Calculated properties

With BEEF-vdW, we obtain for the (0 1 0) face of CS2Se3Y6 [C2/m] (11.6 Å film) a computed band gap of 0.00 eV.
Calculations on a substitutional As impurity at the N site in NOZr6 [R-3] (1 in 4) with r2SCAN+SOC yield a density of states within about 0.4 eV of the Fermi level of 0.612 states/eV per atom.
Calculations on cubic perovskite BaNbO3 [Pm-3m] with PBEsol+DMFT yield a largest lasting moment of a d shell in the paramagnet of 0.193 μB and a largest instantaneous moment of a d shell of 1.485 μB.
Calculations on B3W2 [Imm2] with AM05 (remark: doubtful: it includes the strain energy of another functional's geometry) yield a formation energy of -0.36 eV per atom.
Calculations on PoRa [Fm-3m] with WC yield a hole mass (harmonic mean over directions) of 0.270 m_e.
Calculations on Ga3Hf3NiRh2 [P-62m] with r2SCAN yield a formation energy of -0.82 eV per atom.
Calculations on the (1 0 0) face of CdSSeZn [Pmn2_1] (14.2 Å film) with HSE06 yield a computed band gap of 2.61 eV. Experimentally, Cd0.5Zn0.5S0.5Se0.5 (wurtzite, P63mc) has a band gap of 2.45 eV (film, 300 K, optical transmission).
Calculations on the (1 1 0) face of AuHf4Ir [P4/mmm] (9.1 Å film) with r2SCAN yield a surface energy of 1.93 J/m².
With PBEsol+D3(BJ), we obtain for the (11-20) surface of SrCaNI [R-3m] (9.6 Å film) a computed band gap of 1.14 eV.
With PET-MAD-S 1.6 (machine-learned potential), we obtain for the (1 0 0) face of Ca2Pt2Sn [Immm] (4.4 Å film) a surface energy of 0.91 J/m².
With PBEsol, we obtain for CaGeN2SiSr [Pm] a formation energy of -0.76 eV per atom.
Calculations on the (1 0 0) face of NiV8 [I4/mmm] (8.7 Å film) with HSE06 (remark: doubtful: it includes the strain energy of another functional's geometry) yield a surface energy of 3.19 J/m².